DFT-PBEsol predicts that Pb$_3$ZrTi$_2$O$_9$ (Pmm2, orthorhombic) (-1% biaxial strain parallel to (100)) has a volume of 13 Å³ per atom.

DFT (LDA) predicts that Fe$_2$CoNi (P4/mmm, tetragonal) (remark: without LO-TO splitting) has a highest zone-center phonon of 260 cm⁻¹.

MS2 predicts that AgCu2Sn (P4/mmm) has a computed band gap of 0.0 eV.

rVV10 gives VW2MoS8 (P-6m2) (on the lattice of NbW2MoS8) a computed band gap of 0.0 eV.

PBE+U gives cubic perovskite barium titanium oxide (+4.5% [001] uniaxial strain) (remark: doubtful) a hole mass (harmonic mean over directions) of 1.248 m_e.

DFT-PBE predicts that Mo2SiN (P4/mmm) has a formation energy of 0.5 eV per atom.

DFT-PBEsol predicts that Li$_4$Rh$_2$HgSi (R3m, rhombohedral) (remark: doubtful: it includes the strain energy of another functional's geometry) has a formation energy of -0.4 eV per atom.

SevenNet-0 (machine-learned potential) predicts that YHF$_2$ (P4/mmm, tetragonal) has an elastic constant C44 of 11.68 GPa.

DFT-r2SCAN predicts that hafnium orthosilicate (P$\bar{6}$m2, hexagonal) (remark: doubtful) has a hole mass (harmonic mean over directions) of 2.096 m_e.

PET-MAD-S 1.6 (machine-learned potential) gives Pd2SeTe (P-6m2) (+2% biaxial strain in the (0001) plane) an energy relative to the unstrained cell of 6.320 meV/atom and a mean in-plane stress, positive in tension of 2.443 GPa.

SCAN gives Pb$_2$RuNbO$_6$ (P4/mmm, tetragonal) (remark: doubtful: it includes the strain energy of another functional's geometry) a formation energy of -1.7 eV per atom.

DFT (LDA) gives 18R-ZnS (R3m) a volume of 19 Å³ per atom. Experimentally, ZnS (4-layer polytype, P63mc) has a volume of 19.81 Å³/atom (diffraction).

DFT-HSE06 gives Na$_2$BiVO$_6$ (R3, rhombohedral) (with the lattice vectors of Na$_2$BiNbO$_6$) a computed band gap of 1.8 eV.

DFT-PBE gives ordered In$_{0.5}$Al$_{0.5}$P$_{0.5}$Sb$_{0.5}$ (R3m, rhombohedral) (+2% biaxial strain parallel to (0001)) a density of states within about 0.2 eV of the Fermi level of 0.073 states/eV per atom, an energy relative to the unstrained cell of 7.025 meV/atom and a mean in-plane stress, positive in tension of 1.938 GPa.

rVV10 predicts that SnMoSSe$_3$ (P3m1, trigonal) has a density of 5.766 g/cm³, a mean distance to the nearest neighbour of 2.654 Å, a lattice constant a of 3.535 Å, a lattice constant c of 12.87 Å and a mean distance from the Sn site to its 6 nearest neighbours of 2.759 Å.

PET-MAD-S 1.6 (machine-learned potential) gives TiTaRu$_2$ (P4/mmm, tetragonal) (-0.5% biaxial strain parallel to (001)) an energy relative to the unstrained cell of 0.566 meV/atom and a mean in-plane stress, positive in tension of -1.160 GPa.

DFT-PBE predicts that TaNb$_2$N$_3$ (P$\bar{6}$m2, hexagonal) (+0.75% biaxial strain parallel to (0001)) has a density of states within about 0.2 eV of the Fermi level of 0.093 states/eV per atom.

DFT-PBE predicts that BaSrOS (P4/mmm, tetragonal) has an elastic constant C33 of 93.94 GPa, an elastic constant C44 of 26.56 GPa, a Poisson's ratio (Hill average) of 0.238, a longitudinal speed of sound in a polycrystal of 4.719 km/s, a transverse speed of sound in a polycrystal of 2.767 km/s and an elastic Debye temperature of 309.7 K.

PET-OMat-S (machine-learned potential) gives tetragonal lanthanum vanadate (I4$_1$/amd, tetragonal) ((100)-plane biaxial strain: +3%, cell clamped out of plane) an energy relative to the unstrained cell of 23.00 meV/atom and a mean in-plane stress, positive in tension of 7.210 GPa.

LAK gives NiCu$_2$AuSn$_2$ (I4mm, tetragonal) (with the lattice vectors of AgCu$_2$AuSn$_2$) a density of states within about 0.2 eV of the Fermi level of 0.537 states/eV per atom.

DFT-PBE gives CdBiO$_2$Cl (Cmcm, orthorhombic) a computed band gap of 1.6 eV.

MACE-MPA-0 (machine-learned potential) predicts that CaZnO2 (Cmmm) has a formation energy of -2.2 eV per atom.

rev-vdW-DF2 gives h-BN (P63/mmc) (at 4.5 GPa) a volume of 8 Å³ per atom. Measurements on BN (P63/mmc) at ambient pressure find a volume of 9.04 Å³/atom (diffraction).

PBEsol0 gives ordered Sc$_{0.8}$In$_{0.2}$N (I4/mmm, tetragonal) (+1.5% biaxial strain parallel to (001)) a computed band gap of 1.9 eV.

rev-vdW-DF2 gives ordered GeS$_{0.25}$Se$_{0.75}$ (Pm, monoclinic) (with the lattice vectors of Sn$_4$SSe$_3$) a mean distance to the nearest neighbour of 2.524 Å and a mean distance from the Ge site to its 3 nearest neighbours of 2.620 Å.

PET-OMat-S (machine-learned potential) gives ordered GaTa$_{0.5}$Nb$_{0.5}$N$_2$ (P$\bar{6}$m2, hexagonal) a lowest optical phonon at the zone centre (negative if imaginary) of 93.28 cm⁻¹.

DFT-PBE predicts that a sheet of tungsten disulphide has an electron affinity of 3.9 eV.

MACE-MPA-0 (machine-learned potential) predicts that Ag$_3$Cu$_2$NiSn$_2$ (Pmm2, orthorhombic) has a bulk modulus of 85 GPa.

PET-MAD-S 1.6 (machine-learned potential) predicts that ordered Ge$_{0.125}$Si$_{0.875}$ (Amm2, orthorhombic) (-0.5% biaxial strain parallel to (100)) has an energy relative to the unstrained cell of 0.569 meV/atom and a mean in-plane stress, positive in tension of -0.912 GPa.

DFT-PBEsol gives molybdenum monoarsenide (I4$_1$md, tetragonal) a volume of 16 Å³ per atom.

PBE+D3(BJ) gives TaNb$_2$VO$_{10}$ (Pm, monoclinic) (-1.5% [100] uniaxial strain) a computed band gap of 1.7 eV.

RPBE gives Ge5Si3 (P3m1) (remark: doubtful: it includes the strain energy of another functional's geometry) a formation energy of 0.0 eV per atom.